| Crystal | Symmetry | Case | observed | Theory | Remark | Highest-frequency Γ mode without LO–TO splitting [cm⁻¹] |
|---|---|---|---|---|---|---|
| NiAs-type SnPt | - | (0001) biaxial strain, ε = -0.75% | - | HSE06 | without LO-TO splitting | 192 |
| TiHf4S6Se4 | No. 156 | under uniaxial strain of +1% in the [1-100] direction | - | rVV10 | without LO-TO splitting | 313 |
| Y2Sc2Sn2N | I4/mmm | - | - | PBEsol | without LO-TO splitting | 452 |
| Bi2InAu3 | No. 139 | - | - | HSE12s | without LO-TO splitting | 124 |
| Zn4CdO5 | No. 160 | - | - | PET-OMAD-S (machine-learned potential) | without LO-TO splitting | 576 |
| Ca3Ta2O8 | C2/m | - | - | PET-OMat-S+D3(BJ) (machine-learned potential) | without LO-TO splitting | 886 |
| Cd3Se2Te | P3m1 | - | - | Stillinger-Weber (force field) | without LO-TO splitting | 250 |
| MgCaSe2 | No. 123 | - | - | r2SCAN | without LO-TO splitting | 242 |
| AlAuS2 | No. 122 | - | - | HSE06 | without LO-TO splitting | 445 |
| WNb4 | No. 87 | (001) biaxial strain, ε = +1.5% | - | r2SCAN | without LO-TO splitting | 218 |
| AlV6Ge | No. 200 | - | - | r2SCAN | without LO-TO splitting | 361 |
| chalcopyrite AlCuS2 | - | (110) biaxial strain, ε = +3% | unstrained AlCuS2 (I-42d): highest zone-centre phonon 446 cm⁻¹ (single crystal, 300 K, Raman scattering) | r2SCAN | without LO-TO splitting | 424 |
| SnSe2 | R-3m | on the lattice of ZrSe2 | - | LDA | without LO-TO splitting | 257 |
| SbAlPAs | No. 9 | - | - | LDA | without LO-TO splitting | 393 |
| Ti3ZrN2 | No. 74 | under 4 GPa | - | r2SCAN | without LO-TO splitting | 643 |
| Al8P4As3Sb | P3m1 | -1.5% uniaxial strain along [11-20] | - | SevenNet-0 (machine-learned potential) | without LO-TO splitting | 414 |